First-principles data

## monoclinic RbAuCl3 [C2/m]
HSE results
calculated smallest direct band-gap energy Eg,dir: 0.96 eV

## KNbTe2 [P-6m2]
HSE results
calculated smallest direct band-gap energy Eg,dir: 0.98 eV

## trigonal Rb2TlSn3F9 [P3c1]
HSE results
calculated smallest direct band-gap energy Eg,dir: 4.76 eV
calculated SOC-corrected band gap: 4.26 eV

## tetragonal Sr2GeP4 [I-42d]
HSE results
calculated smallest direct band-gap energy Eg,dir: 1.32 eV

## monoclinic CaSnGeO5 [C2/c]
HSE results
calculated smallest direct band-gap energy Eg,dir: 4.54 eV
ρ: 5.00 g/cc
E_hull (compound itself excluded from the hull): -16 meV/atom

## rhombohedral CaAgCl3 [R-3c]
HSE results
calculated smallest direct band-gap energy Eg,dir: 4.96 eV

## rhombohedral chromium(III) sulfide [R-3]
r2SCAN+rVV10 results
calculated smallest direct band-gap energy Eg,dir: 0.87 eV
measured: band gap 0.98 eV (powder, UV-Vis absorption)

## cubic BeCo2O4 [Fd-3m]
r2SCAN+U results
calculated smallest direct band-gap energy Eg,dir: 2.73 eV

## rhombohedral CdSbSe2I [R3m]
r²SCAN results
calculated smallest direct band-gap energy Eg,dir: 1.09 eV

## tetragonal CuAlI4 [I-4]
HSE results
calculated smallest direct band-gap energy Eg,dir: 3.84 eV

## KSb(BO3)2 [R-3]
HSE results
calculated smallest direct band-gap energy Eg,dir: 6.05 eV
calculated SOC-corrected band gap: 5.49 eV

## monoclinic SnH2·NH3·H2O [P2_1]
HSE results
calculated smallest direct band-gap energy Eg,dir: 3.13 eV

## LiAu3S2 [Cccm]
HSE results
calculated smallest direct band-gap energy Eg,dir: 2.91 eV

## orthorhombic AgSeF5 [Fmm2]
HSE results
calculated smallest direct band-gap energy Eg,dir: 4.93 eV

## tetragonal Ba3MgTe2F4 [I-4m2]
HSE results
calculated smallest direct band-gap energy Eg,dir: 3.24 eV

## rhombohedral Sr2BiSbO6 [R-3]
HSE results
calculated smallest direct band-gap energy Eg,dir: 4.14 eV
ρ: 6.79 g/cc
E_hull (compound itself excluded from the hull): 33 meV/atom

## triclinic Ag2InRhF8 [P-1]
HSE results
calculated smallest direct band-gap energy Eg,dir: 3.26 eV

## chalcopyrite magnesium silicon arsenide
r2SCAN+rVV10 results
calculated smallest direct band-gap energy Eg,dir: 1.45 eV
measured: optical gap 1.83 eV (at an unstated temperature)

## orthorhombic K2AgVSe4 [Fddd]
HSE results
calculated smallest direct band-gap energy Eg,dir: 2.00 eV

## PdTi3S6 [P31m]
HSE results
calculated smallest direct band-gap energy Eg,dir: 0.89 eV

## K2MgF4 [I4/mmm]
r²SCAN results
calculated smallest direct band-gap energy Eg,dir: 7.62 eV

## orthorhombic InSCl [Pmmn]
HSE06+D3 results
calculated smallest direct band-gap energy Eg,dir: 2.72 eV
ρ: 4.37 g/cc

## orthorhombic CaGa2Br5Cl [P2_12_12_1]
HSE results
calculated smallest direct band-gap energy Eg,dir: 4.58 eV

## orthorhombic LuGaSiO5 [Pbam]
r²SCAN results
calculated smallest direct band-gap energy Eg,dir: 5.07 eV

## orthorhombic NaZnWN3 [Cmme]
HSE results
calculated smallest direct band-gap energy Eg,dir: 2.14 eV

## MgNb2O6 [R3]
r2SCAN+rVV10 results
calculated smallest direct band-gap energy Eg,dir: 3.91 eV
measured: MgNb2O6 (Pbcn): optical gap 4.2 eV (single crystal, 15 K, optical absorption edge)

## LuBi2O4Cl [P4/mmm]
HSE results
calculated smallest direct band-gap energy Eg,dir: 2.75 eV

## triclinic LiSb3O4Br2 [P1]
HSE results
calculated smallest direct band-gap energy Eg,dir: 3.61 eV

## cubic BaAuP [P2_13]
HSE results
calculated smallest direct band-gap energy Eg,dir: 1.25 eV

## monoclinic Ge2P2S6 [Pc]
r2SCAN+rVV10 results
calculated smallest direct band-gap energy Eg,dir: 2.41 eV

## NaLi2PH2 [Pmc21]
r²SCAN results
calculated smallest direct band-gap energy Eg,dir: 2.86 eV

## orthorhombic SrCaCdBiAs [Cmc2_1]
HSE results
calculated smallest direct band-gap energy Eg,dir: 0.59 eV
ρ: 5.67 g/cc
E_hull (compound itself excluded from the hull): 36 meV/atom